{"compound": "LiNbSSe", "space_group": "R3m", "method": "HSE", "calculated energy gap [eV]": 1.1}
{"compound": "Ge4O18Ta2Zn5", "space_group": "R-3", "method": "r2SCANh", "calculated energy gap [eV]": 4.8}
{"compound": "Ca5MgO6", "space_group": "P-3m1", "method": "HSE", "calculated energy gap [eV]": 5.4}
{"compound": "Hf2Ho2O7", "space_group": "Fd-3m", "method": "HSE", "remark": "4f levels left out", "calculated energy gap [eV]": 4.5}
{"compound": "AsLiO6Te", "space_group": "P-31c", "method": "DD-r2SCANH with spin-orbit coupling", "calculated energy gap [eV]": 6.3}
{"compound": "ordered In0.875Al0.125As", "space_group": "F-43m", "method": "HSE", "calculated energy gap [eV]": 0.7}
{"compound": "N8Si6Sr", "space_group": "Imm2", "method": "r²SCAN", "calculated energy gap [eV]": 3.7, "expt.": "band gap = 3.6 eV (powder, diffuse reflectance edge)"}
{"compound": "Ca3GeO", "space_group": "R-3m", "method": "an optimally tuned hybrid with spin-orbit coupling", "calculated energy gap [eV]": 1.2, "expt.": "Ca3GeO (Imma): band gap = 0.8 eV (powder, diffuse reflectance)"}
{"compound": "ScNi4Zn", "space_group": "F-43m", "method": "r²SCAN", "calculated energy gap [eV]": 0.0}
{"compound": "Ba2FP", "space_group": "R-3m", "method": "r²SCAN", "calculated energy gap [eV]": 1.3}
{"compound": "In2SeS2", "space_group": "I41md", "method": "HSE", "calculated energy gap [eV]": 2.7}
{"compound": "strontium hexagallate (SrGa12O19)", "space_group": "P63mc", "method": "HSE", "calculated energy gap [eV]": 4.0}
{"compound": "AlCuP4Sn2", "space_group": "I-4", "method": "HSE", "calculated energy gap [eV]": 1.5}
{"compound": "Ag7AuP8N16", "space_group": "P-4", "method": "r2SCANh", "calculated energy gap [eV]": 2.6}
{"compound": "Ag12Ge6Mg5PbSe24", "space_group": "C2", "method": "HSEsol", "calculated energy gap [eV]": 1.2}
{"compound": "BaRuS3Th3", "space_group": "P4/mmm", "method": "r2SCAN+rVV10", "calculated energy gap [eV]": 0.0}
{"compound": "CdHg3K8Te4", "space_group": "Pm-3m", "method": "r2SCAN+rVV10", "calculated energy gap [eV]": 1.6}
{"compound": "BiMg2Te2", "space_group": "P-3m1", "method": "HSE", "calculated energy gap [eV]": 0.3}
{"compound": "As10Fr3Ga13", "space_group": "Pm-3", "system": "spin polarization neglected", "method": "r2SCAN+rVV10", "calculated energy gap [eV]": 0.0}
{"compound": "GdLu7Mo11O48S", "space_group": "P1", "method": "r²SCAN", "calculated energy gap [eV]": 4.2}
{"compound": "Ba15O128Sb2Se15V32", "space_group": "Pm", "method": "r²SCAN", "calculated energy gap [eV]": 0.9}
{"compound": "Nd2ReO5", "space_group": "I4/m", "method": "HSE", "remark": "4f levels left out", "calculated energy gap [eV]": 2.1}
{"compound": "Ba4Bi2NiSr", "space_group": "Pbam", "method": "GGA-PBEsol", "calculated energy gap [eV]": 0.0}
{"compound": "Al2CaNa2O12P2Si", "space_group": "Cc", "method": "HSE", "calculated energy gap [eV]": 6.8}